Computed values

Q: What does MACE-MPA-0+D3(BJ) (machine-learned potential) give for InPTe [C2/m]?
A: The volume is 29 Å³ per atom.

Task: estimate the MEAM (force field) result for Pd5Cu3 intermetallic [No. 123].
Answer: volume 13 Å³ per atom

Q: What does PET-OMat-S (machine-learned potential) give for LiS (lithium sulfide) [No. 194] (under biaxial strain of +1.5% in the (0001) plane)?
A: The volume is 17 Å³ per atom.

Q: What does GGA-PBEsol give for Sr3Cr2O8 (strontium chromium oxide) [No. 166] (under uniaxial strain of +0.75% in the [0001] direction)?
A: The volume is 14 Å³ per atom.
In the lab, unstrained Sr3Cr2O8 (R-3m) shows a volume of 13.89 Å³/atom (diffraction).

Task: estimate the r²SCAN result for RuCo2GeSi2 [No. 38].
Answer: volume 12 Å³ per atom

Task: estimate the GGA-PBEsol result for TiFe2Si3 (titanium iron silicide) [No. 65].
Answer: volume 14 Å³ per atom

Q: What does MS2 give for ordered Si0.5Sn0.5 [No. 82]?
A: The volume is 27 Å³ per atom.

Q: What does PET-OMAD-S+D3(BJ) (machine-learned potential) give for In3Ga2P4As [No. 119] (under 6 GPa)?
A: The volume is 21 Å³ per atom.

Q: What does MACE-MPA-0 (machine-learned potential) give for K2CaPbCl6 (potassium calcium lead chloride) [No. 225]?
A: The volume is 34 Å³ per atom.

Task: estimate the GGA-PBEsol result for vacancy-ordered double perovskite Rb2PtCl6.
Answer: volume 27 Å³ per atom
Experimentally, it has a volume of 26.81 Å³/atom (diffraction).

Task: estimate the GGA-PBEsol result for SrSbAsO6 [No. 162].
Answer: volume 14 Å³ per atom

Q: What does GGA-PBEsol give for Ru5CoNi intermetallic [No. 160]?
A: The volume is 13 Å³ per atom.

Task: estimate the HSE result for ZrAu3 intermetallic [No. 59] (under biaxial strain of +3% in the (010) plane).
Answer: volume 19 Å³ per atom

Task: estimate the PET-OMAD-S (machine-learned potential) result for CsCdBiBr6 (cesium cadmium bismuth bromide) [No. 149].
Answer: volume 40 Å³ per atom

Task: estimate the SevenNet-l3i5+D3(BJ) (machine-learned potential) result for Mg2GeO4 [No. 139] (under 16 GPa).
Answer: volume 10 Å³ per atom
When Mg2GeO4 (Fd-3m) at ambient pressure is measured, the volume is 10.01 Å³/atom (diffraction).

Q: What does r²SCAN give for FeCo3 intermetallic [No. 187]?
A: The volume is 11 Å³ per atom.

Q: What does GGA-PBEsol give for ZrCoZn5 intermetallic [No. 123] (under biaxial strain of -2.4% in the (001) plane)?
A: The volume is 15 Å³ per atom.

Task: estimate the MACE-MPA-0 (machine-learned potential) result for Sr2AuBiO6 [C2/m].
Answer: volume 16 Å³ per atom

Task: estimate the GGA-PBEsol result for Rb4HfS4 [I-42m].
Answer: volume 44 Å³ per atom

Q: What does GGA-PBEsol give for Cr5Ir intermetallic [No. 123] (under biaxial strain of +1.5% in the (001) plane)?
A: The volume is 12 Å³ per atom.

Q: What does MACE-MPA-0 (machine-learned potential) give for Sc2Ge2S7 [No. 12]?
A: The volume is 24 Å³ per atom.

Task: estimate the GGA-PBEsol result for Ti5Ta intermetallic [No. 189] (under uniaxial strain of +2.4% in the [0001] direction).
Answer: volume 17 Å³ per atom

Task: estimate the r²SCAN result for Mo3RuIrPt [Amm2] (at 12 GPa).
Answer: volume 14 Å³ per atom

Q: What does HSE give for V7Co intermetallic [No. 139]?
A: The volume is 12 Å³ per atom.

Q: What does GGA-PBEsol give for Sr2Zn4GeSi3 [No. 115]?
A: The volume is 19 Å³ per atom.

Q: What does GGA-PBEsol give for Pd4Cu3Ge (palladium copper germanide) [No. 139]?
A: The volume is 13 Å³ per atom.

Q: What does r²SCAN give for SrMoW5S8 [P1] (at 15 GPa)?
A: The volume is 17 Å³ per atom.

Q: What does MACE-MPA-0 (machine-learned potential) give for TaPtSi (tantalum platinum silicide) [No. 62] (under biaxial strain of +1.5% in the (001) plane)?
A: The volume is 15 Å³ per atom.

Task: estimate the WC result for Rb4BeAsP [No. 160].
Answer: volume 36 Å³ per atom

Task: estimate the r2SCAN+D3(BJ) result for C12H32N2S9 [C2].
Answer: volume 12 Å³ per atom

Task: estimate the PET-MAD-S 1.6 (machine-learned potential) result for VWB4 [Pmmm] (+2% uniaxial strain along [100]).
Answer: volume 8 Å³ per atom

Task: estimate the r²SCAN result for Y2ScAlN4 (yttrium scandium aluminum nitride) [No. 119].
Answer: volume 12 Å³ per atom